[r2SCAN meta-GGA] hafnium zirconium nitride (Hf5ZrN6) [No. 12]: formation energy = -2.0 eV/atom
[DFT (PBEsol)] ThZn2 intermetallic [No. 191]: formation energy = -0.3 eV/atom
[DFT (PBEsol)] lead aluminum tin oxide (PbAl2SnO6) [No. 146] (remark: doubtful: it includes the strain energy of another functional's geometry): formation energy = -2.2 eV/atom
[DFT (PBE)] KCuH2Te2 [No. 6]: formation energy = -0.2 eV/atom
[r2SCAN meta-GGA] PbSi3C2Ge2 [No. 156] (remark: doubtful: it includes the strain energy of another functional's geometry): formation energy = 0.2 eV/atom
[DFT (PBEsol)] rubidium manganese fluoride (Rb3MnF6) [No. 139]: formation energy = -2.6 eV/atom
[DFT (PBEsol)] V2SeS [No. 44]: formation energy = -0.8 eV/atom
[SevenNet-l3i5 (machine-learned potential)] palladium dioxide (PdO2) [No. 141]: formation energy = -0.1 eV/atom
[DFT-LDA] WMoS3Se [P3m1] (remark: doubtful: it includes the strain energy of another functional's geometry): formation energy = -1.0 eV/atom
[PET-OMat-S (machine-learned potential)] RhPt2Pd2Au3 [P2/m]: formation energy = 0.0 eV/atom
[r2SCAN meta-GGA] W3Tc intermetallic [No. 223]: formation energy = 0.1 eV/atom
[PBE+D3] SrO [P63/mmc], started as wurtzite: formation energy = -2.7 eV/atom [experimental value: SrO (Fm-3m): formation enthalpy = -592 kJ/mol (298 K, Kubaschewski thermochemical tables)]
[BLYP] zinc oxide (ZnO) [No. 136]: formation energy = -1.5 eV/atom [experimental value: ZnO (wurtzite, P63mc): formation enthalpy = -350 kJ/mol (300 K)]
[DFT (PBEsol)] VW3 [Cmmm]: formation energy = -0.1 eV/atom
[PET-MAD-S 1.6 (machine-learned potential)] Ti3SiSe8 [No. 12]: formation energy = -0.9 eV/atom
[rVV10] Sn2Ge3Pb3 [P3m1] (remark: doubtful: it includes the strain energy of another functional's geometry): formation energy = 0.3 eV/atom
[PET-MAD-S 1.6 (machine-learned potential)] Sc3InN4 [P4/mmm]: formation energy = -1.6 eV/atom
[DFT (PBEsol)] AgAuCuBi intermetallic [No. 156]: formation energy = 0.3 eV/atom
[PBE+D3] Mg3CdN2I2 [No. 35]: formation energy = -0.7 eV/atom
[DFT (PBEsol)] rubidium cadmium arsenide (Rb5Cd2As3) [No. 139]: formation energy = -0.2 eV/atom
[DFT (PBE)] In2B2P3As [No. 6] (remark: doubtful: it includes the strain energy of another functional's geometry): formation energy = 0.2 eV/atom
[DFT (PBE)] Ni2GeSi [P21]: formation energy = -0.2 eV/atom
[DFT (PBEsol)] L21 Co2NiGe: formation energy = -0.1 eV/atom
[DFT (PBE)] ZrTi3Si2Ge2 [No. 6] (remark: doubtful: it includes the strain energy of another functional's geometry): formation energy = -0.7 eV/atom